DFT results

compound; space group; case; theory; remark; result; measured
ZrTe2; P-3m1; sheet, 1 layer; GGA-PBEsol; -; density of states within about 0.2 eV of the Fermi level 0.351 states/eV per atom; -
ordered In₀.₅GaAl₀.₅O₃; Cm, #8; neutral missing Ga atom (6-fold site), 30-atom cell, from the pure elements; RPBE+D3; doubtful: it includes the strain energy of another functional's geometry; formation energy 8.44 eV; -
GeBi₂Se₂Te₂; R3m, #160; 2D sheet, 1 layer; vdW-DF-C09; doubtful; electron affinity 4.67 eV; -
intermetallic WRh₃(0001); P6₃/mmc, #194; 6.6 Å film; GGA-PBEsol; -; work function 5.17 eV; -
Cu2O; Pn-3m; (111) surface, 7.3 Å film; PBE+U+D3(BJ); -; electron affinity 3.80 eV; Cu2O (cuprite, Pn-3m): electron affinity 3.2 eV
PbCdSe2; Pmn21; -; PET-OMat-S (machine-learned potential); -; "shear modulus (Hill average) 12.79 GPa; Young's modulus (Hill average) 34.18 GPa; Poisson's ratio (Hill average) 0.336; longitudinal speed of sound in a polycrystal 2.711 km/s; transverse speed of sound in a polycrystal 1.348 km/s; elastic Debye temperature 148.0 K"; -
NbW₂CN₂; P6̄m2, #187; neutral missing W atom, 24-atom cell, from the pure elements; PBE+rVV10L; doubtful: it includes the strain energy of another functional's geometry; formation energy 2.82 eV; -
CdZnSeTe; R3m; neutral Zn-on-Te antisite, 28-atom cell, from the pure elements; SevenNet-l3i5+D3(BJ) (machine-learned potential); -; formation energy 2.43 eV; -